Computed values

Task: estimate the PBEsol+DMFT result for C substituting for B in tetragonal Fe2B (I4/mcm) (1 in 8).
Answer: maximum PM-phase persistent d-shell moment 1.097 μ_B and largest equal-time local magnetic moment of any d shell 2.046 μ_B

Q: What does DFT-PBEsol give for Mg4ZnCdO6 (C2, monoclinic)?
A: The E_form is -2.25 eV/atom.

Q: What does DFT-PBEsol give for the (101) surface of TaNb4Mn5 (P4/mmm) (5.9 Å film)?
A: The surface energy γ is 3.44 J m⁻².

Task: estimate the HISS result for Fe substituting for Cr in CrHfCN (Cm) (1 in 8) (remark: doubtful: a hybrid seldom loses a moment, so this one has probably kept a false state from its start).
Answer: theoretical largest energy gap near the Fermi level 0.418 eV, theoretical gap between the highest occupied and lowest unoccupied levels 0.418 eV, net spin magnetisation per cell 0.000 μ_B and max. atomic spin moment m_s 2.912 μ_B

Task: estimate the DFT (r2SCAN) result for Ga9NAs8 (P31m, trigonal).
Answer: theoretical gap between the highest occupied and lowest unoccupied levels 0.000 eV

Q: What does DFT-PBEsol give for Zn2SeS (R3m, rhombohedral)?
A: The V/N is 20.8 Å3/atom.

Task: estimate the PET-OMat-S (machine-learned potential) result for a neutral Sn-on-Ge antisite defect (SnGe) (next to 3 Si and 1 Sn) in Sn2Si4C3Ge3 (P1, triclinic) (24-atom cell, from the pure elements).
Answer: formation energy 0.92 eV

Task: estimate the DFT-PBEsol result for HfO2 (Pbcn, orthorhombic).
Answer: E_form -3.65 eV/atom
When HfO2 (P21/c) is measured, the formation enthalpy is -3.955 eV/atom (298 K, Barin thermochemical tables).

Task: estimate the PET-OMAD-S (machine-learned potential) result for a neutral Ti vacancy in TiV3 (Fm-3m) (32-atom cell, V-rich).
Answer: formation energy 2.21 eV

Task: estimate the r²SCAN+SOC result for a neutral Nb-on-Au antisite defect (NbAu) in Nb5Au2 (I4/mmm, tetragonal) (35-atom cell, Au-rich) (remark: doubtful: it includes the strain energy of another functional's geometry).
Answer: formation energy 0.95 eV

Q: What does DFT-PBEsol give for Fe4NiAl5 (P4/mmm, tetragonal)?
A: The N(E) within ~0.4 eV of E_F is 0.953 states/eV per atom, the degree of spin polarisation around E_F is -47.67 % and the max. atomic spin moment m_s is 0.810 μ_B.

Q: What does r²SCAN+SOC give for Cd substituting for Zn in Pd9Cu2Zn (P4/mmm) (1 in 4)?
A: The N(E) within ~0.4 eV of E_F is 0.863 states/eV per atom.

Q: What does hybrid DFT (HSE06) give for a neutral native Zn interstitial (Zn_{i}) in Ba2MgAg3Zn4 (P-4m2, tetragonal) (30-atom cell)?
A: The N(E) within ~0.4 eV of E_F is 0.463 states/eV per atom.

Q: What does DFT-PBEsol give for a neutral V vacancy (site 1 of 2) in Na2SVO4F3 (P-1) (44-atom cell, from the pure elements)?
A: The formation energy is 4.66 eV.

Task: estimate the DFT (LDA) result for a Cd atom occupying a Zn lattice site (CdZn) (site 2 of 2) in MgZn2O3 (P21/m, monoclinic) (1 in 8).
Answer: theoretical largest energy gap near the Fermi level 1.630 eV and theoretical gap between the highest occupied and lowest unoccupied levels 1.630 eV
In experiments on MgZn2O3 (alloy, P63mc), the band gap is 3.99 eV (film, optical transmission).

Task: estimate the DFT (r2SCAN) result for the neutral Y vacancy (VY) in Y2Ni2O7 (Fd-3m, cubic) (44-atom cell).
Answer: largest host-atom relaxation distance 0.247 Å

Task: estimate the DFT (r2SCAN) result for MgRh2 (Fd-3m, cubic).
Answer: lattice constant a 7.238 Å

Q: What does DFT-PBEsol give for Li substituting for Pd in BaPdGa6 (P4/mmm) (1 in 4)?
A: The N(E) within ~0.4 eV of E_F is 0.314 states/eV per atom.

Task: estimate the r²SCAN+SOC result for the (110) surface of Y2Pt2In3 (C2/m) (11.9 Å film).
Answer: electron work function 3.46 eV

Q: What does GAM give for a neutral Sr-on-Pd antisite defect (SrPd) (7-fold site) in Sr3Pd8Au (C2/m, monoclinic) (36-atom cell)?
A: The N(E) within ~0.4 eV of E_F is 0.464 states/eV per atom.

Task: estimate the DFT (r2SCAN) result for the (010) surface of Au6Ag5Sn (C2/m) (8.7 Å film).
Answer: average nearest-neighbor distance 2.796 Å, slab thickness d between the centres of the outermost atoms 7.239 Å and separation of the closest pair of atoms 2.775 Å

Task: estimate the r²SCAN+D3(BJ) result for Si substituting for As (site 2 of 2) in monoclinic As2Se3 (P21/c) (1 in 16).
Answer: lattice constant a 4.254 Å, b 10.09 Å, unit-cell edge length c 12.78 Å, ⟨d⟩ from the doped site to its 3 NNs 2.289 Å and volumetric strain based on volume per atom -0.235 %

Task: estimate the HISS+SOC result for the (100) surface of Cu2InSn (Pmmn) (8.2 Å film) (remark: doubtful).
Answer: N(E) within ~0.2 eV of E_F 0.349 states/eV per atom

Task: estimate the hybrid DFT (HSE06) result for a neutral Pt vacancy (site 1 of 4) in YPt9Ga2 (P4/mmm) (24-atom cell, from the pure elements) (remark: doubtful: it includes the strain energy of another functional's geometry).
Answer: formation energy 1.78 eV

Q: What does DFT (r2SCAN) give for a neutral Ga-on-Rh antisite defect (Ga_{Rh}) in VRh2Ga (P4/mmm, tetragonal) (32-atom cell)?
A: The N(E) within ~0.4 eV of E_F is 0.597 states/eV per atom.

Task: estimate the HISS result for MgB2S4 (I4/m, tetragonal).
Answer: theoretical direct band gap 3.760 eV

Task: estimate the SCAN+rVV10 result for NbSn2PtTe4Se4 (P2/m, monoclinic) (remark: doubtful: the cell and its end members may not have kept one structure).
Answer: energy relative to the composition-weighted average of NbSn2PtTe8 and NbSn2PtSe8 in their P2/m forms 6.143 meV per atom

Task: estimate the PBEsol+D3(BJ) result for a two-dimensional crystal of SbSeCl (C2/m, monoclinic) (4 layers).
Answer: theoretical direct band gap 1.061 eV

Q: What does HSE12s give for the (001) surface of Nb2B3 (Cmcm) (7.8 Å film) (remark: doubtful: it includes the strain energy of another functional's geometry)?
A: The surface energy γ is 3.35 J m⁻².

Q: What does DFT (r2SCAN) give for ScHfN (P3m1, trigonal)?
A: The lattice constant a is 3.221 Å and the unit-cell edge length c is 5.263 Å.

Task: estimate the hybrid DFT (HSE06) result for an Yb5Si3(10-11) slab (P63/mcm, hexagonal) (9.5 Å film).
Answer: N(E) within ~0.2 eV of E_F 0.354 states/eV per atom

Q: What does r²SCAN+D3(BJ) give for a sheet of TiGeTe4?
A: The E_vac − E_CBM is 4.14 eV.